| Formula | Space group | Case | Functional | Remark | Result | measured |
|---|---|---|---|---|---|---|
| CuSrSF | #129 | - | HSE06 | - | computed E_gap 2.8 eV | band gap = 3.1 eV |
| In2PdF5 | #123 | +2% biaxial strain parallel to (001) | AM05 | - | N(E) within ~0.2 eV of EF 0.067 states/eV per atom | - |
| CdB2O4 | #87 | under uniaxial strain of -2.4% in the [001] direction | LDA | - | volume per atom 9 Å³ per atom | - |
| C4H6I2N2Zn | #63 | under 4 GPa | LDA | - | electron effective mass 1.46 m_0 | - |
| A15 RuCr3 | - | - | GAM | - | volume per atom 12 Å³ per atom | - |
| Ni12Pt3Fe | #123 | under 4 GPa | r2SCAN | - | magnetic moment per atom 0.8 μB/atom | - |
| Ir2ZrTiY | #119 | - | HSE06 | - | computed E_gap 0.0 eV | - |
| Co2AlGa2 | P-3m1 | - | MACE-MPA-0 (machine-learned potential) | without LO-TO splitting | highest phonon wavenumber at q = 0 (without LO–TO splitting) 312 cm^-1 | - |
| InMoO4 | #65 | - | MS2 | - | magnetic moment per atom 0.2 μB/atom | - |
| AuSc2Si3 | #187 | - | PBEsol | - | N(E) within ~0.2 eV of EF 0.404 states/eV per atom | - |
| ordered AlAs0.75Sb0.25 | #24 | - | r2SCAN+rVV10 | - | energy at which optical absorption first reaches 10 per micrometre 2.837 eV; R(589 nm) 30.43 %; refractive index at 589 nm 3.459; extinction coefficient at 589 nm 0.061; refractive index at 193 nm 1.230; extinction coefficient at 193 nm 2.608 | - |
| C2H3As | #36 | - | HSE06+D3 | - | computed Eg (direct) 4.064 eV; harmonic average of the effective mass of holes over crystal directions 1.925 m_0 | - |
| Al3In4N2Sb5 | #160 | - | r2SCAN | - | crystal density 5.223 g cm⁻³; average distance from each atom to its closest neighbor 2.476 angstrom; cell parameter a 4.213 angstrom; cell length c 73.02 angstrom; average Sb-site bond length (4 nearest neighbors) 2.704 angstrom | - |
| rocksalt YSe | - | - | SevenNet-l3i5 (machine-learned potential) | - | volume per atom 24 Å³ per atom | volume = 23.19 Å³/atom (diffraction) |
| ErCsO2 | #166 | - | PBEsol | - | min. optical phonon freq. at Γ (imag. as negative) 47.94 cm^-1 | - |
| Al5FeHf | #123 | -2.4% biaxial strain parallel to (110) | r2SCAN | - | (110) out-of-plane strain 1.823 % | - |
| Sn4Ge4SeSTe6 | P-1 | -1.2% biaxial strain in the (001) plane | PBEsol | - | volume per atom 26 Å³ per atom | - |
| B7N4P3 | #119 | under uniaxial strain of +3% in the [100] direction | PBEsol | - | volume per atom 8 Å³ per atom | - |
| Ga5Fe | #140 | - | HSE06 | doubtful | enthalpy of formation 0.0 eV atom⁻¹ | - |
| ordered In0.5Al0.5P0.75Sb0.25 | #8 | in the unit cell of Ga2Al2P3Sb | r2SCANh | - | computed E_gap 1.1 eV | - |
| WAg | Pm-3m | at 9 GPa | EAM (force field) | without LO-TO splitting | highest phonon wavenumber at q = 0 (without LO–TO splitting) 204 cm^-1 | - |
| cubic perovskite CdCsF3 | - | - | PBEsol | - | median energy of optical transitions 12.55 eV | - |
| NaIn2LaP2 | P-3m1 | - | vdW-DF2 | - | volume per atom 26 Å³ per atom | - |
| NbC | #187 | - | PBEsol | - | volume per atom 11 Å³ per atom | NbC (Fm-3m): volume = 11.16 Å³/atom (diffraction) |